formula, symmetry, case, method, remark, result, experiment
In2Ni3Pd3Sn4, Imm2, -, rMS-RPBEl, doubtful: it includes the strain energy of another functional's geometry, energy of mixing from Ni3InSn2 and Pd3InSn2 in the P6/mmm structure 23.27 meV/atom, -
ScGaAl2N4, P4mm, at 4 GPa, MS0, -, calculated smallest direct gap 1.354 eV, -
cristobalite-type GeO2, P4_12_12, -1% biaxial strain in the (100) plane, rev-vdW-DF2, -, calculated band gap 3.09 eV, unstrained GeO2 (amorphous): optical gap 5.63 eV
delafossite CuGaO2, -, -0.8% uniaxial strain along [0001], HISS, -, calculated band gap 3.44 eV, "unstrained CuGaO2 (R-3m): band gap 2.55 eV (powder, optical absorption)"
Ba2MnTeO6, Fm-3m, -, HSE06, not the ground state, calculated band gap 2.31 eV, -
Ge2NbSi4Ta2, C222, -, HSE06, doubtful: it includes the strain energy of another functional's geometry, formation energy -0.48 eV/atom, -
AgAuBi2In2, F222, -, PBEsol, -, density of states within about 0.2 eV of the Fermi level 0.385 states/eV per atom, -
As2Ge2O, Cmc2_1, -, PBEsol, -, bulk modulus 28 GPa, -
ordered Sr0.5Ca0.5Br, R-3m, -, r2SCAN, -, lattice constant a 4.364 Å; lattice constant c 29.36 Å; density 2.957 g/cm³; mean distance to the nearest neighbour 3.080 Å, -
BaPbSSe, R3m, -, MN12-SX, -, calculated smallest direct gap 2.517 eV, -
CTa2, P-31m, -, PBEsol, -, lowest optical phonon at the zone centre (negative if imaginary) 115.5 cm⁻¹, -
Cu4InPd, F-43m, -, SevenNet-0 (machine-learned potential), -, longitudinal speed of sound in a polycrystal 4.205 km/s; transverse speed of sound in a polycrystal 1.679 km/s; elastic Debye temperature 235.3 K, -
ordered Mg0.2Zn0.8Te, I-4m2, -, r2SCAN, -, formation energy -0.65 eV/atom, -
CdNbPt2, P4/mmm, -, LAK, -, formation energy -0.59 eV/atom, -
CsF6Os, R-3m, -, HISS, -, shear modulus (Hill average) 5.51 GPa; Young's modulus (Hill average) 14.31 GPa; elastic constant C11 23.47 GPa; elastic constant C12 9.38 GPa; elastic constant C13 5.43 GPa; elastic constant C33 20.16 GPa, -
HgO2, Pa-3, at 5 GPa, PBEsol, -, density of states within about 0.4 eV of the Fermi level 0.280 states/eV per atom, -
Pb3Se2SnTe2, Fmm2, -, r2SCAN, -, volume 32.5 Å³/atom, -
Se3TeTiZr, P3m1, -, LDA+SOC, doubtful: it includes the strain energy of another functional's geometry, formation energy -1.12 eV/atom, -
GeLi2PbS4, I-42m, -, LDA, -, volume 19.6 Å³/atom, -
CdMgS4Zn2, P-42m, -, WC, -, formation energy -0.92 eV/atom, -
LaCuSe2, C2/m, -, PBEsol, -, elastic Debye temperature 210.5 K, -
LiTlGeF6, P312, -, r2SCAN+SOC, -, volume 15.4 Å³/atom, -
Al3CuIrMo3, P3m1, -, PET-OMAD-S (machine-learned potential), -, elastic constant C44 51.78 GPa; Poisson's ratio (Hill average) 0.339; longitudinal speed of sound in a polycrystal 5.497 km/s; transverse speed of sound in a polycrystal 2.714 km/s; elastic Debye temperature 364.6 K, -
Ag2CdSSe3Si, Cm, -, LDA, -, lowest optical phonon at the zone centre (negative if imaginary) 30.18 cm⁻¹, -
As2Se3, C2/m, -1.5% uniaxial strain along [010], HSE06+D3(BJ), -, lowest optical phonon at the zone centre (negative if imaginary) 52.60 cm⁻¹, -
Br2Cl4K2Mn, I4/mmm, +2.4% biaxial strain in the (001) plane, HSE06, -, calculated band gap 1.33 eV, -
Ge, Cmcm, -, LDA, -, volume 21.8 Å³/atom, Ge (Fd-3m): volume 22.63 Å³/atom (diffraction)
Al5As4In2P3, R3m, -, SevenNet-0 (machine-learned potential), -, shear modulus (Hill average) 27.11 GPa; Young's modulus (Hill average) 71.36 GPa; elastic constant C11 111.7 GPa; elastic constant C12 47.94 GPa; elastic constant C13 39.39 GPa; elastic constant C33 106.7 GPa, -
Cu3Ga2Y, Cmmm, -, LDA, -, density of states within about 0.2 eV of the Fermi level 0.362 states/eV per atom, -
Mn3Pd, Pm-3m, -, PET-OMat-S (machine-learned potential), -, volume 13.1 Å³/atom, -
RhPt2Zn, Cmmm, "-4.5% biaxial strain in the (001) plane, other dimensions held", WC, -, density of states within about 0.2 eV of the Fermi level 0.719 states/eV per atom; mean Fermi velocity 5.231 10⁵ m/s, -
Co3GaSc2, R-3m, at 5 GPa, PBEsol, -, lowest optical phonon at the zone centre (negative if imaginary) 109.6 cm⁻¹, -